Calculated properties

Measurements on unstrained WO3 (P21/c) find an electron mass of 0.9 m_e (298 K, approximate value). DFT-PBE gives cubic WO$_{3}$ (-3% uniaxial strain along [110], other dimensions held) (remark: doubtful) a mean electron effective mass of 0.24 m_e.

DFT-PBE gives In3AlO6 (space group R3) (remark: doubtful) a hole mass (harmonic mean over directions) of 1.748 m_e.

GW (G0W0 from PBEsol) predicts that InAlO$_{3}$ (space group R3c, #161) (-0.5% biaxial strain in the (10-10) plane) has a theoretical smallest direct gap of 3.868 eV.

Experiment gives BN (hexagonal (h-BN), P63/mmc) a smallest direct gap of 6.4 eV (film, 300 K, photocurrent spectroscopy). DFT (LDA) predicts that hexagonal BN (+1% biaxial strain in the (0001) plane) has a theoretical smallest direct gap of 3.360 eV.

DFT-PBEsol predicts that Cd$_{2}$AsCl (space group R3m, #160) (+2.4% biaxial strain in the (0001) plane) has a volume of 29.5 Å³/atom.

HSEsol gives Ba$_{2}$TiSnO$_{6}$ (space group P4mm, #99) (+0.5% biaxial strain in the (001) plane) a theoretical smallest direct gap of 4.188 eV.

rev-vdW-DF2 predicts that B2NP (space group P-6m2) has a lowest optical phonon at the zone centre (negative if imaginary) of -207.5 cm⁻¹.

SCAN predicts that ZrTiGe2 (space group Pmma) (+2% biaxial strain in the (001) plane) has a theoretical band gap of 0.00 eV.

DFT-PBEsol predicts that ordered PbSe$_{0.5}$Te$_{0.5}$ (space group P4/mmm, #123) (at 1.5 GPa) has a bulk modulus of 55 GPa.

MACE-MPA-0 (machine-learned potential) gives Li$_{2}$Mn$_{2}$PAs (space group P4mm, #99) a lowest optical phonon at the zone centre (negative if imaginary) of 138.1 cm⁻¹.

SevenNet-l3i5 (machine-learned potential) gives ScCu$_{2}$InO$_{4}$ (space group C2/m, #12) (+2% uniaxial strain along [001]) an energy relative to the unstrained cell of 1.895 meV/atom and a uniaxial stress, positive in tension of 2.232 GPa.

rigid-ion Morse (force field) gives Ba3ZrTi2O9 (space group Pmm2) (+1.2% biaxial strain in the (001) plane) (remark: doubtful) a volume of 13.7 Å³/atom.